Relaxed structures from a DFT study of Be on Dy's site in Dy2O3 (Ia-3)

They can include metastable forms and reference structures, such as a clean host or a free molecule. Learned potentials proposed many of the starting structures, and made any amorphous part.

A periodic cell (BeDy63O96, charge -1), relaxed in r2SCAN:
160
Lattice="-10.5989 -10.5989 0 -10.5989 0 -10.5989 0 -10.5989 -10.5989" pbc="T T T"
Dy -15.914 -15.911 -21.189
O -12.287 -12.068 -19.99
O -14.878 -14.425 -19.812
O -17.279 -16.97 -19.687
Dy -12.894 -10.541 -18.594
Dy -13.582 -15.892 -18.543
Dy -15.882 -13.234 -18.197
Dy -10.635 -7.946 -18.198
O -17.257 -14.842 -17.381
O -14.518 -11.627 -17.377
O -9.226 -9.563 -17.398
O -16.958 -19.713 -17.288
O -14.845 -17.398 -17.26
O -11.583 -12.066 -17.259
O -19.693 -17.244 -16.906
O -14.386 -14.519 -16.936
O -12.07 -9.209 -16.85
Dy -13.243 -18.21 -15.869
Dy -15.885 -15.898 -15.895
Dy -10.608 -15.874 -15.912
Dy -18.542 -13.584 -15.883
Dy -13.215 -12.88 -15.924
Dy -15.874 -10.584 -15.905
Dy -10.591 -10.589 -15.888
Dy -7.956 -8.29 -15.904
Dy -10.592 -5.281 -15.867
O -14.437 -19.834 -14.884
O -17.392 -17.269 -14.862
O -12.095 -14.517 -14.849
O -9.087 -11.974 -14.826
O -14.398 -9.213 -14.832
O -11.618 -17.391 -14.513
O -16.931 -14.404 -14.528
O -14.83 -12.089 -14.53
O -9.544 -9.086 -14.51
O -11.643 -6.772 -14.498
O -14.518 -16.945 -14.389
O -9.235 -14.868 -14.395
O -19.829 -14.81 -14.359
O -11.961 -11.641 -14.387
O -6.686 -9.562 -14.414
Dy -15.908 -18.563 -13.596
Dy -10.594 -13.249 -13.585
Dy -18.205 -15.905 -13.259
Dy -12.885 -15.906 -13.236
Dy -13.579 -10.594 -13.247
Dy -8.292 -10.597 -13.236
Dy -3.021 -10.588 -13.236
Dy -12.91 -5.279 -13.227
Dy -10.643 -18.604 -12.87
Dy -15.862 -13.255 -12.925
Dy -5.321 -13.265 -12.91
Dy -10.595 -7.938 -12.896
O -12.14 -19.983 -12.27
O -9.216 -17.008 -12.054
O -14.508 -14.853 -12.094
O -17.235 -11.658 -12.115
O -6.702 -11.673 -12.094
O -11.967 -9.545 -12.083
O -9.228 -6.333 -12.088
O -11.623 -14.4 -11.96
O -9.569 -12.089 -11.955
O -14.846 -9.106 -11.956
O -4.36 -9.143 -11.983
O -6.356 -6.795 -11.977
O -20.112 -11.997 -11.909
O -11.645 -3.78 -11.946
O -17.368 -14.54 -11.673
O -3.846 -11.994 -11.655
O -12.091 -17.231 -11.615
O -6.821 -14.548 -11.634
O -14.378 -11.976 -11.642
O -9.11 -9.221 -11.63
O -12.094 -6.66 -11.625
Be -20.188 -10.809 -10.813
Dy -7.975 -18.25 -10.559
Dy -15.882 -15.919 -10.605
Dy -10.593 -15.92 -10.58
Dy -13.235 -13.604 -10.59
Dy -18.48 -12.95 -10.625
Dy -7.962 -12.916 -10.585
Dy -15.876 -10.61 -10.598
Dy -10.597 -10.598 -10.585
Dy -5.32 -10.608 -10.598
Dy -13.243 -8.288 -10.587
Dy -2.634 -8.319 -10.62
Dy -7.952 -7.597 -10.592
Dy -10.605 -5.279 -10.588
Dy -13.274 -2.968 -10.57
O -17.359 -9.241 -9.554
O -3.83 -6.672 -9.56
O -9.1 -3.875 -9.565
O -9.104 -14.525 -9.527
O -12.097 -11.974 -9.539
O -6.834 -9.227 -9.539
O -14.402 -6.675 -9.544
O -9.234 -0.84 -9.384
O -9.533 -17.383 -9.192
O -14.856 -14.404 -9.226
O -16.956 -12.116 -9.231
O -6.37 -12.11 -9.207
O -11.641 -9.099 -9.211
O -9.562 -6.777 -9.219
O -11.969 -14.858 -9.089
O -9.237 -11.641 -9.086
O -14.514 -9.563 -9.097
O -3.996 -9.58 -9.109
O -1.253 -8.887 -9.083
O -6.686 -6.325 -9.108
O -11.952 -4.263 -9.085
Dy -10.64 -2.528 -8.392
Dy -10.598 -13.252 -8.275
Dy -15.889 -7.955 -8.283
Dy -5.306 -7.953 -8.304
Dy -18.232 -10.578 -7.986
Dy -8.314 -5.267 -7.951
Dy -2.995 -5.325 -7.953
Dy -8.283 -15.898 -7.925
Dy -12.9 -10.601 -7.933
Dy -7.613 -10.601 -7.932
Dy -10.596 -7.942 -7.596
Dy -5.305 -2.661 -7.603
O -14.532 -11.652 -6.802
O -9.232 -9.55 -6.773
O -11.974 -6.354 -6.784
O -1.374 -6.305 -6.753
O -6.678 -4.26 -6.791
O -11.64 -12.09 -6.655
O -6.352 -9.096 -6.665
O -4.261 -6.804 -6.667
O -9.568 -3.767 -6.697
O -9.548 -14.388 -6.649
O -6.83 -1.376 -6.379
O -6.79 -11.964 -6.319
O -12.089 -9.227 -6.327
O -9.099 -6.657 -6.341
O -3.805 -3.937 -6.344
Dy -13.255 -12.912 -5.287
Dy -10.608 -10.594 -5.272
Dy -7.946 -8.281 -5.292
Dy -2.64 -7.591 -5.283
Dy -5.305 -5.3 -5.29
Dy -7.966 -2.991 -5.301
Dy -5.323 -0.018 -5.306
O -9.101 -11.963 -4.227
O -6.793 -6.677 -4.241
O -1.487 -3.903 -4.218
O -4.29 -1.528 -3.952
O -9.524 -9.106 -3.889
O -6.371 -3.824 -3.924
O -11.984 -11.649 -3.8
O -6.654 -9.541 -3.8
O -3.928 -6.332 -3.788
Dy -5.292 -7.942 -2.976
Dy -10.613 -13.201 -2.933
Dy -8.26 -10.595 -2.677
Dy -7.627 -5.327 -2.634
O -3.958 -4.277 -1.495
O -6.365 -6.829 -1.349
O -9.134 -9.428 -0.89

A periodic cell (BeDy63O96, charge +1), relaxed in r2SCAN with forces of up to 0.18 eV/Å left:
160
Lattice="-10.5989 -10.5989 0 -10.5989 0 -10.5989 0 -10.5989 -10.5989" pbc="T T T"
O -12.445 -12.207 -19.873
O -14.906 -14.456 -19.818
O -17.286 -16.948 -19.693
Dy -12.905 -10.625 -18.554
Dy -13.617 -15.922 -18.542
Dy -10.572 -7.991 -18.261
Dy -15.879 -13.24 -18.195
O -17.269 -14.836 -17.369
O -14.528 -11.62 -17.353
O -9.203 -9.625 -17.446
O -16.911 -19.712 -17.263
O -14.863 -17.404 -17.261
O -11.584 -12.095 -17.241
O -19.695 -17.309 -16.959
O -12.047 -9.206 -16.972
O -14.39 -14.522 -16.938
Dy -13.238 -18.206 -15.887
Dy -15.89 -15.89 -15.89
Dy -10.613 -15.871 -15.913
Dy -18.545 -13.575 -15.865
Dy -13.235 -12.89 -15.895
Dy -15.905 -10.592 -15.878
Dy -10.598 -10.6 -15.888
Dy -7.931 -8.281 -15.868
Dy -10.588 -5.326 -15.912
O -14.349 -19.838 -14.807
O -17.381 -17.282 -14.849
O -12.096 -14.509 -14.842
O -9.092 -11.957 -14.839
O -14.396 -9.223 -14.847
O -11.652 -17.373 -14.53
O -16.944 -14.409 -14.512
O -14.847 -12.091 -14.51
O -9.526 -9.087 -14.532
O -11.642 -6.801 -14.533
O -14.523 -16.942 -14.394
O -19.833 -14.862 -14.385
O -9.233 -14.842 -14.416
O -11.965 -11.626 -14.393
O -6.642 -9.547 -14.389
Dy -15.856 -18.557 -13.564
Dy -10.593 -13.236 -13.583
Dy -18.196 -15.92 -13.256
Dy -12.916 -5.315 -13.254
Dy -12.907 -15.883 -13.245
Dy -13.589 -10.59 -13.243
Dy -8.273 -10.596 -13.234
Dy -2.911 -10.618 -13.186
Dy -10.618 -18.51 -12.902
Dy -15.885 -13.242 -12.916
Dy -5.307 -13.248 -12.913
Dy -10.591 -7.955 -12.909
O -9.236 -16.929 -12.096
O -14.526 -14.835 -12.096
O -17.297 -11.643 -12.088
O -6.654 -11.625 -12.078
O -11.968 -9.551 -12.089
O -9.213 -6.352 -12.096
O -11.845 -20.209 -11.984
O -11.647 -14.382 -11.966
O -9.54 -12.086 -11.961
O -14.869 -9.106 -11.959
O -6.327 -6.801 -11.965
O -11.649 -3.807 -11.961
O -4.174 -9.103 -11.949
O -20.193 -12.053 -11.839
O -3.806 -11.99 -11.655
O -12.096 -17.265 -11.638
O -17.393 -14.532 -11.641
O -6.811 -14.521 -11.649
O -14.423 -11.957 -11.626
O -9.095 -9.22 -11.639
O -12.09 -6.676 -11.648
Be -10.652 -20.515 -10.791
Dy -7.996 -18.203 -10.583
Dy -15.861 -15.918 -10.595
Dy -10.597 -15.867 -10.595
Dy -5.333 -15.913 -10.612
Dy -13.244 -13.57 -10.591
Dy -18.489 -12.962 -10.646
Dy -7.933 -12.892 -10.586
Dy -15.901 -10.58 -10.606
Dy -10.585 -10.591 -10.591
Dy -5.261 -10.601 -10.581
Dy -13.242 -8.298 -10.597
Dy -2.577 -8.329 -10.573
Dy -7.931 -7.607 -10.588
Dy -10.597 -5.32 -10.621
Dy -13.314 -3.028 -10.596
O -9.971 -0.94 -10.463
O -14.416 -6.69 -9.563
O -3.767 -6.665 -9.55
O -9.095 -14.507 -9.539
O -12.085 -11.956 -9.544
O -17.39 -9.211 -9.545
O -6.764 -9.217 -9.549
O -9.145 -3.824 -9.541
O -0.803 -9.264 -9.393
O -9.563 -17.352 -9.223
O -14.871 -14.374 -9.231
O -17.105 -12.083 -9.189
O -6.321 -12.078 -9.212
O -11.64 -9.089 -9.217
O -9.537 -6.77 -9.227
O -11.971 -14.826 -9.099
O -9.213 -11.627 -9.092
O -14.532 -9.57 -9.1
O -3.879 -9.514 -9.09
O -6.661 -6.32 -9.101
O -11.973 -4.358 -9.103
Dy -10.78 -2.699 -8.377
Dy -10.585 -13.235 -8.282
Dy -15.879 -7.923 -8.308
Dy -5.281 -7.932 -8.285
Dy -8.286 -15.882 -7.939
Dy -12.891 -10.589 -7.938
Dy -7.589 -10.585 -7.941
Dy -18.081 -10.491 -7.85
Dy -8.306 -5.264 -7.95
Dy -2.978 -5.286 -7.946
Dy -10.589 -7.937 -7.6
Dy -5.302 -2.647 -7.593
O -14.518 -11.636 -6.789
O -9.213 -9.545 -6.778
O -11.979 -6.353 -6.791
O -1.354 -6.358 -6.83
O -6.681 -4.231 -6.798
O -11.62 -12.079 -6.657
O -6.331 -9.087 -6.656
O -4.242 -6.777 -6.673
O -9.59 -3.775 -6.706
O -9.548 -14.395 -6.648
O -6.808 -11.96 -6.323
O -12.068 -9.227 -6.321
O -9.097 -6.646 -6.348
O -3.808 -3.908 -6.346
O -6.769 -1.347 -6.311
Dy -13.236 -12.9 -5.304
Dy -10.577 -10.59 -5.281
Dy -7.942 -8.266 -5.298
Dy -2.637 -7.615 -5.319
Dy -5.3 -5.289 -5.299
Dy -7.971 -2.981 -5.305
Dy -5.243 -0.011 -5.236
O -6.787 -6.656 -4.255
O -1.477 -3.924 -4.249
O -9.086 -11.965 -4.101
O -9.544 -9.075 -3.906
O -6.356 -3.787 -3.938
O -4.214 -1.496 -3.907
O -11.95 -11.655 -3.805
O -6.691 -9.532 -3.762
O -3.92 -6.343 -3.821
Dy -10.651 -13.284 -2.989
Dy -5.296 -7.931 -2.99
Dy -7.618 -5.29 -2.656
Dy -8.323 -10.502 -2.588
O -3.969 -4.294 -1.528
O -6.384 -6.819 -1.374
O -9.274 -9.205 -0.934

A periodic cell (BeDy63O96, charge +3), relaxed in r2SCAN with forces of up to 0.19 eV/Å left:
160
Lattice="-10.5989 -10.5989 0 -10.5989 0 -10.5989 0 -10.5989 -10.5989" pbc="T T T"
Be -10.815 -10.766 -20.319
O -11.997 -11.888 -20.157
O -14.835 -14.368 -19.832
O -17.305 -16.945 -19.725
Dy -13.597 -15.881 -18.552
Dy -12.929 -10.629 -18.481
Dy -15.912 -13.256 -18.202
Dy -10.58 -8.004 -18.214
O -17.293 -14.854 -17.384
O -14.55 -11.664 -17.377
O -9.242 -9.589 -17.367
O -16.981 -19.715 -17.303
O -14.872 -17.399 -17.284
O -11.663 -12.118 -17.25
O -19.7 -17.3 -16.957
O -14.42 -14.535 -16.937
O -12.108 -9.236 -16.946
Dy -15.924 -21.188 -15.918
Dy -13.268 -18.201 -15.926
Dy -15.912 -15.91 -15.895
Dy -10.617 -15.85 -15.934
Dy -18.542 -13.606 -15.888
Dy -13.273 -12.924 -15.868
Dy -10.616 -10.612 -15.857
Dy -7.95 -8.299 -15.872
Dy -10.588 -5.36 -15.931
O -14.394 -19.842 -14.866
O -17.388 -17.29 -14.831
O -12.111 -14.526 -14.84
O -9.113 -11.975 -14.833
O -14.409 -9.222 -14.842
O -11.663 -17.359 -14.566
O -16.963 -14.419 -14.511
O -14.892 -12.091 -14.508
O -9.556 -9.104 -14.51
O -11.65 -6.793 -14.523
O -14.53 -16.955 -14.416
O -19.843 -14.884 -14.415
O -9.236 -14.873 -14.393
O -11.992 -11.657 -14.376
O -6.653 -9.556 -14.393
Dy -15.864 -18.556 -13.574
Dy -10.603 -13.254 -13.571
Dy -12.942 -15.884 -13.253
Dy -3.01 -10.662 -13.307
Dy -18.208 -15.921 -13.235
Dy -13.608 -10.601 -13.239
Dy -8.286 -10.598 -13.233
Dy -12.911 -5.318 -13.237
Dy -10.588 -18.384 -13.022
Dy -15.94 -13.257 -12.899
Dy -5.298 -13.245 -12.892
Dy -10.599 -7.951 -12.897
O -11.702 -20.249 -12.088
O -9.198 -17.008 -12.098
O -14.553 -14.839 -12.111
O -17.473 -11.665 -12.057
O -6.647 -11.624 -12.079
O -11.99 -9.54 -12.086
O -9.227 -6.342 -12.077
O -11.668 -14.421 -11.963
O -9.55 -12.096 -11.959
O -14.882 -9.106 -11.958
O -4.046 -9.089 -11.967
O -6.327 -6.817 -11.963
O -11.543 -3.706 -11.962
O -12.078 -17.332 -11.682
O -3.783 -11.959 -11.654
O -17.411 -14.525 -11.598
O -6.778 -14.518 -11.642
O -14.484 -11.968 -11.633
O -9.107 -9.223 -11.631
O -12.099 -6.638 -11.626
Dy -10.616 -15.881 -10.587
Dy -13.271 -13.579 -10.596
Dy -7.941 -12.894 -10.593
Dy -15.91 -10.568 -10.597
Dy -10.601 -10.594 -10.599
Dy -5.271 -10.59 -10.589
Dy -13.254 -8.28 -10.595
Dy -7.941 -7.613 -10.588
Dy -10.582 -5.303 -10.583
Dy -5.277 -5.326 -10.597
Dy -13.212 -2.934 -10.593
Dy -7.932 -18.15 -10.519
Dy -18.468 -12.924 -10.473
Dy -2.562 -8.332 -10.503
O -9.111 -14.528 -9.564
O -12.109 -11.967 -9.554
O -17.451 -9.226 -9.589
O -6.758 -9.22 -9.561
O -3.735 -6.702 -9.557
O -14.419 -6.664 -9.546
O -9.099 -3.889 -9.524
O -9.399 -0.911 -9.306
O -9.58 -17.39 -9.224
O -14.864 -14.409 -9.223
O -16.99 -12.108 -9.201
O -6.321 -12.07 -9.223
O -0.869 -9.35 -9.224
O -11.663 -9.092 -9.22
O -9.542 -6.774 -9.22
O -11.974 -14.851 -9.113
O -9.223 -11.639 -9.098
O -14.561 -9.559 -9.107
O -3.88 -9.543 -9.082
O -6.648 -6.339 -9.092
O -11.968 -4.214 -9.101
Dy -10.599 -13.239 -8.298
Dy -15.904 -7.941 -8.29
Dy -5.281 -7.942 -8.284
Dy -10.61 -2.655 -8.287
Dy -18.266 -10.564 -7.95
Dy -12.912 -10.59 -7.961
Dy -7.601 -10.589 -7.957
Dy -8.314 -15.884 -7.939
Dy -8.27 -5.294 -7.936
Dy -2.978 -5.3 -7.943
Dy -10.602 -7.933 -7.616
Dy -5.299 -2.661 -7.591
O -14.531 -11.643 -6.799
O -9.223 -9.54 -6.791
O -1.362 -6.382 -6.821
O -11.982 -6.338 -6.815
O -6.663 -4.248 -6.779
O -9.566 -14.403 -6.662
O -11.63 -12.075 -6.668
O -6.333 -9.091 -6.676
O -4.248 -6.783 -6.663
O -9.539 -3.777 -6.675
O -6.824 -1.359 -6.37
O -6.829 -11.962 -6.32
O -12.082 -9.227 -6.333
O -9.109 -6.646 -6.348
O -3.794 -3.917 -6.344
Dy -7.929 -8.235 -5.353
Dy -13.269 -12.887 -5.346
Dy -10.606 -10.571 -5.328
Dy -5.286 -10.597 -5.315
Dy -2.649 -7.613 -5.301
Dy -5.288 -5.287 -5.295
Dy -7.949 -2.979 -5.284
O -1.494 -3.927 -4.276
O -6.776 -6.661 -4.248
O -9.105 -11.99 -4.085
O -9.519 -9.059 -3.937
O -6.335 -3.792 -3.915
O -4.245 -1.478 -3.925
O -11.966 -11.644 -3.816
O -6.668 -9.533 -3.81
O -3.912 -6.329 -3.783
Dy -10.701 -13.354 -3.124
Dy -5.278 -7.918 -2.984
Dy -8.224 -10.513 -2.787
Dy -7.589 -5.285 -2.654
O -3.878 -4.228 -1.472
O -6.351 -6.798 -1.352
O -10.512 -10.353 -0.977
O -9.372 -9.413 -1.046
Dy -5.274 -5.274 -0.004

A periodic cell (BeDy63O96, charge +2, atomic moments summing to 0.9 μB), relaxed in r2SCAN with forces of up to 0.37 eV/Å left:
160
Lattice="-10.5989 -10.5989 0 -10.5989 0 -10.5989 0 -10.5989 -10.5989" pbc="T T T"
O -12.182 -12.117 -20.035
O -14.873 -14.419 -19.825
O -17.289 -16.942 -19.7
Dy -12.871 -10.614 -18.587
Dy -13.626 -15.922 -18.535
Dy -10.574 -7.975 -18.273
Dy -15.901 -13.241 -18.202
O -9.217 -9.631 -17.464
O -17.283 -14.834 -17.373
O -14.514 -11.625 -17.403
O -16.916 -19.708 -17.264
O -14.871 -17.404 -17.267
O -11.619 -12.107 -17.271
O -19.704 -17.311 -16.971
O -12.068 -9.221 -17.017
O -14.407 -14.523 -16.941
Dy -13.251 -18.203 -15.893
Dy -21.19 -15.93 -15.926
Dy -15.905 -15.893 -15.897
Dy -10.608 -15.886 -15.894
Dy -18.551 -13.573 -15.871
Dy -13.251 -12.896 -15.902
Dy -10.605 -10.605 -15.897
Dy -7.943 -8.283 -15.875
Dy -5.251 -10.608 -15.833
O -17.398 -17.285 -14.857
O -12.098 -14.509 -14.856
O -9.105 -11.957 -14.855
O -14.4 -9.224 -14.855
O -14.359 -19.834 -14.812
O -11.665 -17.372 -14.534
O -16.958 -14.413 -14.516
O -14.859 -12.091 -14.528
O -9.547 -9.093 -14.549
O -11.647 -6.803 -14.541
O -14.537 -16.939 -14.402
O -19.841 -14.866 -14.396
O -9.231 -14.843 -14.402
O -11.976 -11.625 -14.412
O -6.657 -9.545 -14.398
Dy -15.872 -18.556 -13.574
Dy -10.601 -13.234 -13.589
Dy -18.205 -15.929 -13.268
Dy -12.923 -15.871 -13.255
Dy -13.595 -10.591 -13.251
Dy -12.917 -5.324 -13.263
Dy -8.283 -10.596 -13.242
Dy -2.926 -10.608 -13.194
Dy -10.626 -18.483 -12.922
Dy -15.892 -13.242 -12.932
Dy -5.305 -13.243 -12.906
Dy -10.598 -7.958 -12.915
O -9.234 -16.937 -12.099
O -14.54 -14.829 -12.106
O -17.344 -11.662 -12.082
O -6.658 -11.625 -12.088
O -11.978 -9.546 -12.097
O -9.223 -6.345 -12.094
O -11.873 -20.162 -12.009
O -11.661 -14.373 -11.974
O -9.549 -12.082 -11.97
O -14.879 -9.111 -11.964
O -4.2 -9.099 -11.956
O -6.338 -6.8 -11.971
O -11.632 -3.801 -11.965
O -20.263 -12.061 -11.759
O -12.107 -17.247 -11.652
O -17.392 -14.544 -11.642
O -6.802 -14.519 -11.645
O -14.445 -11.957 -11.64
O -3.796 -11.981 -11.632
O -9.101 -9.216 -11.65
O -12.093 -6.669 -11.647
Be -10.737 -20.4 -10.825
Dy -7.996 -18.196 -10.579
Dy -15.86 -15.927 -10.601
Dy -10.607 -15.857 -10.604
Dy -5.327 -15.903 -10.608
Dy -13.256 -13.564 -10.596
Dy -18.447 -13.011 -10.636
Dy -7.945 -12.89 -10.594
Dy -15.909 -10.576 -10.611
Dy -10.594 -10.589 -10.597
Dy -5.281 -10.596 -10.586
Dy -13.25 -8.297 -10.601
Dy -2.617 -8.298 -10.593
Dy -7.936 -7.609 -10.593
Dy -10.599 -5.333 -10.621
Dy -13.289 -3.025 -10.621
O -10.099 -0.891 -10.528
O -14.42 -6.683 -9.562
O -3.777 -6.662 -9.55
O -9.106 -14.501 -9.546
O -12.098 -11.951 -9.549
O -17.403 -9.215 -9.549
O -6.771 -9.216 -9.548
O -9.146 -3.812 -9.521
O -0.833 -9.22 -9.422
O -9.567 -17.346 -9.232
O -14.883 -14.374 -9.236
O -17.118 -12.093 -9.189
O -6.336 -12.078 -9.218
O -11.65 -9.084 -9.221
O -9.538 -6.764 -9.226
O -11.981 -14.823 -9.107
O -9.224 -11.623 -9.099
O -14.545 -9.572 -9.11
O -3.874 -9.525 -9.099
O -6.66 -6.324 -9.102
O -11.986 -4.333 -9.094
Dy -10.596 -13.229 -8.287
Dy -15.886 -7.921 -8.313
Dy -5.282 -7.939 -8.285
Dy -10.743 -2.779 -8.295
Dy -8.295 -15.874 -7.947
Dy -12.899 -10.586 -7.942
Dy -7.602 -10.585 -7.946
Dy -8.287 -5.288 -7.935
Dy -2.983 -5.282 -7.948
Dy -18.077 -10.49 -7.84
Dy -10.597 -7.937 -7.602
Dy -5.301 -2.65 -7.589
O -14.525 -11.634 -6.789
O -9.221 -9.546 -6.776
O -1.359 -6.362 -6.837
O -11.979 -6.343 -6.793
O -6.677 -4.235 -6.79
O -9.557 -14.391 -6.652
O -11.627 -12.073 -6.657
O -6.335 -9.086 -6.66
O -4.244 -6.778 -6.674
O -9.57 -3.798 -6.677
O -6.811 -11.957 -6.325
O -12.075 -9.223 -6.322
O -9.095 -6.654 -6.347
O -3.809 -3.907 -6.347
O -6.771 -1.351 -6.309
Dy -13.248 -12.893 -5.31
Dy -10.591 -10.582 -5.285
Dy -5.298 -10.589 -5.304
Dy -7.941 -8.267 -5.304
Dy -2.642 -7.62 -5.328
Dy -5.297 -5.292 -5.296
Dy -7.957 -2.985 -5.286
O -6.786 -6.66 -4.254
O -1.482 -3.924 -4.256
O -9.094 -11.964 -4.077
O -9.543 -9.069 -3.903
O -6.346 -3.79 -3.927
O -4.219 -1.489 -3.901
O -11.959 -11.653 -3.804
O -6.695 -9.546 -3.765
O -3.917 -6.347 -3.819
Dy -10.671 -13.303 -3.027
Dy -5.297 -7.931 -2.993
Dy -7.612 -5.29 -2.651
Dy -8.32 -10.489 -2.61
O -3.94 -4.277 -1.514
O -6.374 -6.814 -1.37
O -9.309 -9.222 -0.909

A periodic cell (BeDy31O48, charge -1), relaxed in r2SCAN with forces of up to 0.24 eV/Å left:
80
Lattice="0 0 -10.5989 0 10.5989 0 10.5989 0 0" pbc="T T T"
Dy 7.967 2.278 -10.583
Dy 5.285 5.339 -10.594
Dy 10.57 5.282 -10.595
Dy 2.54 8.386 -10.56
O 9.264 9.361 -9.875
O 6.787 3.938 -9.572
O 1.467 6.654 -9.61
O 3.8 1.407 -9.55
O 4.278 9.123 -9.258
O 1.045 3.83 -9.214
O 6.356 6.831 -9.235
O 6.629 1.013 -9.129
O 9.365 1.728 -9.07
O 3.947 4.298 -9.078
O 9.189 6.384 -9.138
O 1.526 9.383 -8.882
Dy 5.301 2.665 -8.301
Dy 0.017 7.985 -8.334
Dy 8.357 0.061 -8.053
Dy 2.297 5.327 -7.958
Dy 7.605 5.311 -7.964
Dy 2.993 0.018 -7.943
Dy 10.584 2.679 -7.602
Dy 5.297 7.985 -7.623
O 1.378 1.076 -6.795
O 9.225 4.3 -6.774
O 3.918 6.378 -6.801
O 9.522 9.121 -6.76
O 6.683 9.589 -6.828
O 4.27 1.546 -6.651
O 6.348 3.823 -6.678
O 1.023 6.813 -6.683
O 6.782 6.687 -6.357
O 9.094 1.367 -6.317
O 1.516 3.975 -6.325
O 3.821 9.253 -6.327
Dy 5.313 0.033 -5.314
Dy 10.597 0.003 -5.342
Dy 2.636 2.326 -5.297
Dy 7.958 3.001 -5.3
Dy 0.004 5.312 -5.282
Dy 5.284 5.313 -5.311
Dy 2.633 7.636 -5.312
Dy 7.933 8.32 -5.343
O 9.087 6.691 -4.257
O 6.803 1.39 -4.24
O 3.793 3.948 -4.247
O 1.458 9.219 -4.239
O 0.987 1.498 -3.969
O 9.563 3.795 -3.913
O 4.237 6.811 -3.936
O 6.336 9.117 -3.932
O 9.202 9.562 -3.855
O 3.911 1.053 -3.811
O 6.66 4.266 -3.814
O 1.359 6.388 -3.791
Dy 5.282 2.661 -2.991
Dy 10.552 7.981 -2.991
Dy 8.293 5.277 -2.659
Dy 2.259 0.046 -2.638
Dy 2.971 5.325 -2.638
Dy 7.601 10.582 -2.646
Dy 5.25 7.963 -2.302
Dy 0.037 2.573 -2.237
O 1.337 4.307 -1.503
O 6.663 6.365 -1.51
O 3.832 9.551 -1.499
O 6.357 1.486 -1.408
O 4.269 3.849 -1.373
O 9.531 6.767 -1.393
O 9.324 0.758 -1.314
O 0.714 9.3 -1.263
O 1.703 1.553 -1.235
O 9.096 3.861 -1.072
O 6.739 9.231 -1.065
O 3.766 6.711 -1.032
Be 10.069 10.106 -0.52
Dy 5.254 0.027 -0.023
Dy 2.65 3.022 -0.009
Dy 7.951 7.633 -0.041

A periodic cell (BeDy31O48, charge +3), relaxed in HSE06 with forces of up to 0.13 eV/Å left:
80
Lattice="0 0 -10.5989 0 10.5989 0 10.5989 0 0" pbc="T T T"
Dy 0.011 5.288 -10.586
Dy 8.063 2.247 -10.508
Dy 2.679 3.014 -10.526
Dy 2.747 8.279 -10.487
Be 10.394 10.415 -9.747
O 3.792 1.35 -9.613
O 6.869 3.879 -9.573
O 1.512 6.69 -9.56
O 9.219 9.307 -9.59
O 1.204 9.69 -9.33
O 9.754 1.224 -9.245
O 1.043 3.804 -9.23
O 6.366 6.808 -9.244
O 4.243 9.09 -9.217
O 6.707 1.024 -9.095
O 3.928 4.231 -9.127
O 9.243 6.369 -9.117
Dy 5.328 2.641 -8.303
Dy 0.014 7.943 -8.316
Dy 2.949 0.016 -7.977
Dy 7.622 5.293 -7.964
Dy 2.324 5.301 -7.943
Dy 8.293 10.555 -7.908
Dy 0.035 2.583 -7.632
Dy 5.297 7.909 -7.599
O 9.242 4.2 -6.863
O 1.383 0.998 -6.773
O 3.931 6.326 -6.784
O 6.663 9.514 -6.803
O 4.248 1.474 -6.723
O 6.342 3.785 -6.69
O 1.062 6.809 -6.679
O 9.571 9.07 -6.659
O 1.513 3.904 -6.376
O 3.753 9.232 -6.356
O 9.118 1.337 -6.346
O 6.811 6.649 -6.349
Dy 0.004 5.268 -5.384
Dy 2.691 2.334 -5.341
Dy 7.947 2.972 -5.344
Dy 5.314 5.279 -5.302
Dy 2.67 7.584 -5.288
Dy 7.92 8.27 -5.319
Dy 0.001 10.589 -5.295
Dy 5.31 10.591 -5.349
O 6.825 1.338 -4.262
O 9.107 6.65 -4.275
O 3.843 3.898 -4.239
O 1.51 9.182 -4.059
O 9.545 3.814 -3.976
O 1.095 1.52 -3.936
O 4.261 6.776 -3.914
O 6.332 9.101 -3.919
O 3.967 1.039 -3.803
O 6.699 4.238 -3.804
O 1.359 6.274 -3.814
O 9.237 9.523 -3.8
Dy 10.507 7.821 -3.108
Dy 5.371 2.649 -2.977
Dy 2.396 0.071 -2.77
Dy 3.024 5.266 -2.654
Dy 8.269 5.281 -2.656
Dy 7.596 10.512 -2.7
Dy 0.028 2.788 -2.429
Dy 5.281 7.926 -2.296
O 9.531 0.916 -1.478
O 1.414 4.166 -1.496
O 6.707 6.361 -1.499
O 3.785 9.535 -1.461
O 6.545 1.488 -1.365
O 4.275 3.747 -1.351
O 9.647 6.849 -1.363
O 9.126 3.875 -1.081
O 6.756 9.226 -1.052
O 0.08 0.234 -0.982
O 1.19 1.134 -1.041
O 3.805 6.66 -1.013
Dy 5.339 0.023 -0.002
Dy 5.355 5.277 -0.01
Dy 7.984 7.658 -0.006
